DFT results

formula & symmetry & functional & remark & result & experiment \\
\hline
NbPt$_{6}$Sn & P4/mmm, #123 & r2SCAN meta-GGA & - & electron occupation of the 4d subshell per niobium atom 4.0; occupied Nb 4d band center relative to the Fermi level -4.37 eV; electron occupation of the 5d subshell per platinum atom 9.0; occupied Pt 5d band center relative to the Fermi level -4.07 eV; electron occupation of the 5s subshell per tin atom 1.4; occupied Sn 5s band center relative to the Fermi level -8.76 eV & - \\
C$_{16}$H$_{16}$N$_{2}$O$_{2}$S$_{2}$ & C2/c, #15 & r²SCAN+rVV10 & - & electron effective mass m* 5.70 mₑ & - \\
Ni4Pd & Immm & r2SCAN meta-GGA & - & principal component of the electric field gradient at the palladium site -1.95 ×10²¹ V/m²; η of the EFG at Pd 0.87; magnitude of C$_{Q}$(Pd) 31.1 MHz; highest Pd NQR frequency 8.42 MHz & - \\
FeGeOSe & Pca2$_{1}$, #29 & r²SCAN+rVV10 & - & electron occupation of the 2p subshell per oxygen atom 5.1; occupied O 2p band center relative to the valence band maximum -5.94 eV; electron occupation of the 4p subshell per selenium atom 4.5; occupied Se 4p band center relative to the valence band maximum -3.18 eV & - \\
PmDyO2Se & P21/m & HSE06 hybrid DFT & 4f levels left out & theoretical electronic band gap 3.5 eV & - \\
Nb$_{6}$CoRu & Pm$\bar{3}$, #200 & r2SCAN meta-GGA & - & B$_{0}$ 203 GPa & - \\
CaRu$_{2}$SiP & I4mm, #107 & r2SCAN meta-GGA & - & ħω_p 4.01 eV; rms Fermi velocity ⟨v_F²⟩^(1/2) 4.29 ×10⁵ m/s; ρλ 14.3 ×10⁻¹⁶ Ω m²; min. plasma freq. 3.90 eV; max. plasma freq. 4.21 eV; ρλ product along the best axis 12.1 ×10⁻¹⁶ Ω m² & - \\
TlGeI3 & Pnma & r²SCAN+rVV10 & - & C$_{44}$ 12.5 GPa; C$_{55}$ 11.4 GPa; C$_{66}$ 18.2 GPa & - \\
SrCa$_{4}$Te$_{5}$ & I4/mmm, #139 & GW (G0W0 from r²SCAN) & - & theoretical electronic band gap 3.2 eV & - \\
ScZrPd2 & Fm-3m & r2SCAN meta-GGA & - & avg. Bader charge (Sc) 1.60 e; avg. Bader charge (Zr) 1.57 e; avg. Bader charge (Pd) -1.58 e & - \\
molybdenum(II) chloride & Cmce, #64 & r²SCAN with spin–orbit coupling & - & hole-band spin splitting 0.00 meV; valence-band spin-splitting coefficient α 0.00 eV Å; spin splitting of the conduction band 0.00 meV; linear spin-splitting coefficient of the conduction band 0.00 eV Å & - \\
TiTa2NbC4 & P2/m & r2SCAN meta-GGA & - & perceptual lightness L* 67; a* 8; b* (CIELAB color) 7; C*$_{ab}$ 10 & - \\
Li2CrO4 & R-3 & r2SCAN meta-GGA & - & volume 12 Å3/atom & volume = 12.68 Å³/atom (diffraction) \\
MgMoPoO$_{6}$ & P2$_{1}$2$_{1}$2, #18 & r²SCAN+rVV10 & - & electron effective mass m* 1.60 mₑ & - \\
MgNbRh$_{2}$ & Fm$\bar{3}$m, #225 & r2SCAN meta-GGA & - & real permittivity ε′ at 633 nm 8.2; imaginary part of the relative permittivity at 633 nm 14 & - \\
C$_{15}$H$_{10}$ClFO & P$\bar{1}$, #2 & r²SCAN with spin–orbit coupling & - & hole-band spin splitting 0.00 meV; valence-band spin-splitting coefficient α 0.00 eV Å; spin splitting of the conduction band 0.00 meV; linear spin-splitting coefficient of the conduction band 0.00 eV Å & - \\
La$_{6}$RhO$_{12}$ & R$\bar{3}$, #148 & r2SCAN meta-GGA & - & theoretical electronic band gap 0.7 eV & - \\
Sc4PdTe & Pnma & r2SCAN meta-GGA & - & principal component of the electric field gradient at the palladium site -10.2 ×10²¹ V/m²; η of the EFG at Pd 0.88; magnitude of C$_{Q}$(Pd) 163 MHz; highest Pd NQR frequency 44.0 MHz; principal component of the electric field gradient at the tellurium site -8.46 ×10²¹ V/m²; η of the EFG at Te 0.46 & - \\
Au$_{8}$GeSb$_{2}$ & C2/m, #12 & r2SCAN meta-GGA & - & perceptual lightness L* 89; a* -1; b* (CIELAB color) 3; C*$_{ab}$ 3 & - \\
Sr$_{2}$Mg$_{3}$Ga & R$\bar{3}$m, #166 & r2SCAN meta-GGA & - & real permittivity ε′ at 633 nm -11; imaginary part of the relative permittivity at 633 nm 11 & - \\
Y$_{3}$In$_{2}$Al$_{4}$ & C2/m, #12 & r2SCAN meta-GGA & - & ratio of absorption cross-section to particle volume for a small sphere suspended in water at wavelengths of 400 to 700 nm 12 μm²/μm³; ratio of absorption cross-section to particle volume for a small sphere suspended in water at wavelengths of 700 to 1350 nm 5.0 μm²/μm³ & - \\
CrIrAl$_{2}$ & Fm$\bar{3}$m, #225 & r2SCAN meta-GGA & - & density of states at the Fermi level with spin-orbit coupling 0.32 per eV per atom; E$_{coh}$ (SOC) 4.95 eV atom⁻¹ & - \\
Ti3PdZn2 & P4mm & r2SCAN meta-GGA & - & unscreened Drude plasma frequency ħω_p 2.60 eV; smallest principal Drude plasma energy ħω_p 0.96 eV; lowest plasmon energy 14.26 eV; absorptance averaged over the solar spectrum in the opaque limit 44 %; daylight transmission at 10 nm thickness 19 %; spectral extent of optical hyperbolicity 0.00 eV & - \\
Co$_{5}$Si & C2/m, #12 & r2SCAN meta-GGA & - & electron occupation of the 3d subshell per cobalt atom 7.8; occupied Co 3d band center relative to the Fermi level -3.02 eV; electron occupation of the 3p subshell per silicon atom 3.2; occupied Si 3p band center relative to the Fermi level -5.29 eV & - \\
Ag2Se6UY2 & P-1 & r²SCAN+rVV10 & - & volume 27 Å3/atom & - \\
Tl$_{3}$Cu$_{2}$HgF$_{9}$ & P$\bar{3}$m1, #164 & r2SCAN meta-GGA & - & nearest-neighbour Cu–F distance 2.00 Å; nearest-neighbour Hg–F distance 2.30 Å; nearest-neighbour Tl–F distance 2.93 Å & - \\
MgMnO(PO$_{4}$) & Cc, #9 & r²SCAN+U & - & site-averaged Mn spin moment (incl. induced contributions) 4 μB & - \\
NbRhPt & Cmcm, #63 & r2SCAN meta-GGA & - & density of states at the Fermi level with spin-orbit coupling 0.74 per eV per atom; E$_{coh}$ (SOC) 6.22 eV atom⁻¹ & - \\
Ba$_{3}$AgBiO$_{6}$ & R$\bar{3}$c, #167 & r2SCAN meta-GGA & - & E above hull 0.0 meV/atom; cohesion energy 4.62 eV atom⁻¹; ρ$_{calc}$ 7.11 g/cm3; heat of formation with spin-orbit effects included -2.005 eV atom⁻¹ & - \\
BaSr$_{2}$Ag$_{2}$Sn$_{2}$ & R$\bar{3}$m, #166 & r2SCAN meta-GGA & - & electron occupation of the 5p subshell per tin atom 4.1; occupied Sn 5p band center relative to the Fermi level -1.52 eV & - \\
Ag2CdI4 & I-42m & r²SCAN+rVV10 & - & magnitude of C$_{Q}$(I) 363 MHz; highest I NQR frequency 96.3 MHz & - \\
Mg3Cu8Ga & R3m & r2SCAN meta-GGA & - & shortest Cu–Cu distance 2.44 Å; nearest-neighbour Mg–Cu distance 2.82 Å; nearest-neighbour Cu–Ga distance 2.84 Å & - \\